| Crystal | Symmetry | Case | Functional | Remark | Result | measured |
|---|---|---|---|---|---|---|
| Pb7SSe5Te | R3m | under uniaxial strain of +3% in the [0001] direction, other dimensions fixed | PET-OMat-S (machine-learned potential) | - | strain energy 3.866 meV/atom; uniaxial normal stress (compression negative) 1.142 GPa | - |
| LaHfBiO6 | P312 | - | DFT (r2SCAN) | doubtful: two programs disagree under PBEsol | mean nearest-neighbor separation 2.130 Å | - |
| SnHg5SeTe5 | Pm | - | DFT (r2SCAN) | - | formation energy -0.12 eV per atom | - |
| LiGaSnSe4 | Ama2 | - | DFT-PBEsol | - | relative energy vs. I-4 ordering 65.56 meV/atom | - |
| CdSnBi2 | Fm-3m | at 3 GPa | DFT (LDA) | - | volume 25.7 Å³/atom | - |
| HfNbSnS6 | P312 | - | rev-vdW-DF2 | - | volume 21.8 Å³/atom | - |
| GePb5C2 | Pm | - | hybrid DFT (HSE06) | doubtful: it includes the strain energy of another functional's geometry | formation energy 0.63 eV per atom | - |
| Mg2CdZnTe4 | I-42m | +2% biaxial strain in the (001) plane, other dimensions held | DFT (r2SCAN) | - | hole effective mass m_h* harmonically averaged over directions 0.344 mₑ; strain energy 6.705 meV/atom; average in-plane stress (tensile positive) 1.643 GPa | - |
| TiCoCu | Cmcm | - | MACE-MPA-0 (machine-learned potential) | - | volume 12.8 Å³/atom | - |
| Sn2Ge3Se3Te2 | R-3m | - | PET-MAD-S 1.6 (machine-learned potential) | - | B_0 51 GPa | - |
| Zn5In2S8 | I-4m2 | - | PET-OMat-S+D3(BJ) (machine-learned potential) | - | C44 38.23 GPa; Poisson's ratio (Voigt–Reuss–Hill average) 0.297; polycrystalline P-wave velocity 4.701 km/s; isotropic aggregate V_S 2.528 km/s; Debye characteristic temperature from elastic data 303.0 K | - |
| ZnSnSSe | P63mc | - | DD-RSH-CAM | - | strong optical absorption onset E_onset at 10 μm⁻¹ 2.453 eV; R at 589 nm 26.53 %; real part of the complex refractive index at 589 nm 3.107; Im(ñ) at 589 nm 0.223; real part of the complex refractive index at 193 nm 2.004; Im(ñ) at 193 nm 1.853 | - |
| Bi2Si2O7 | C2/m | - | DFT (r2SCAN) | - | average electron effective mass 0.72 mₑ | - |
| MoPd7 | P-6m2 | - | DFT-PBEsol | - | volume 14.6 Å³/atom | - |
| ordered K0.5Na0.5NbO3 | Amm2 | - | DFT (r2SCAN) | - | volume 12.7 Å³/atom | - |
| C18H16O4S2 | P21/c | at 2 GPa | r2SCAN+D3(BJ) | doubtful: the cell isn't fully relaxed | average electron effective mass 7.26 mₑ | - |
| high quartz (SiO2) | - | - | DFT-PBEsol | - | volume 13.8 Å³/atom | volume 13.23 Å³/atom (diffraction) |
| Bi2RuTiO6 | C2/m | - | DFT-PBEsol | - | volume 12.3 Å³/atom | - |
| SrAg6Si2 | P4/mmm | cell parameters taken from CaAg6Si2 | hybrid DFT (HSE06) | doubtful | isotropic aggregate V_S 2.236 km/s; Debye characteristic temperature from elastic data 280.9 K | - |
| α-Bi2SeO5 | - | (010) plane strained biaxially by +4.5% | r2SCAN+D3(BJ) | - | strain energy 16.57 meV/atom; average in-plane stress (tensile positive) 3.381 GPa | - |
| MgAt2 | P-3m1 | - | HSE06+D3 | - | theoretical lowest direct band-gap energy E_dir 3.243 eV; isotropic shear modulus μ (Hill approximation) 6.97 GPa; Young's modulus (Voigt–Reuss–Hill average) 17.68 GPa; C11 42.05 GPa; C12 12.62 GPa; C13 3.65 GPa | - |
| Co3PtCu4 | P2/m | (001) plane strained biaxially by +1.6% | PET-OMat-S (machine-learned potential) | - | volume 12.2 Å³/atom | - |
| Ca3Al3Sn2VO14 | P321 | - | hybrid DFT (HSE06) | - | volume 12.4 Å³/atom | - |
| H4FeO2Cl2 | C2/m | uniaxial [001] strain of +1.5% | vdW-DF-cx | - | volume 11.5 Å³/atom | unstrained H4FeO2Cl2 (C2/m): volume 12.57 Å³/atom (diffraction) |